Computed values

* rhombohedral Al6TeO12 (space group R-3, No. 148): HSE06 hybrid DFT cell volume per atom 9.0 Å³ per atom
* cubic Cu3Cd (space group Pm-3m, No. 221), same cell size and shape as Au3Cd: MS-B86bl (remark: doubtful) mean Fermi velocity ⟨v_F⟩ 10.42 10⁵ m/s
* triclinic YZr4O9 (space group P1, No. 1): vdW-DF-C09 mean density of states in a window of roughly ±0.4 eV centred on E_F 0.308 states/eV per atom
* tetragonal BaCuGe3 (space group I4mm, No. 107), same cell size and shape as BaAuGe3: HSE12 (remark: without LO-TO splitting) highest phonon wavenumber at q = 0 (without LO–TO splitting) 206 cm^-1
* tetragonal Pt2MgGa (space group P4/mmm, No. 123): r2SCAN meta-GGA heat of formation -0.77 eV atom⁻¹
* trigonal Pb2ZnSSe2 (space group P3m1, No. 156): HSE06 hybrid DFT calculated minimum direct band gap 1.759 eV
* tetragonal CrAu2Pd (space group P4/mmm, No. 123): HSE06 hybrid DFT net magnetic moment μ 1.10 μ_B/atom
* L21 TaCo2Ga: DFT (PBEsol) cell volume per atom 12.7 Å³ per atom [lab value: volume = 12.99 Å³/atom (diffraction)]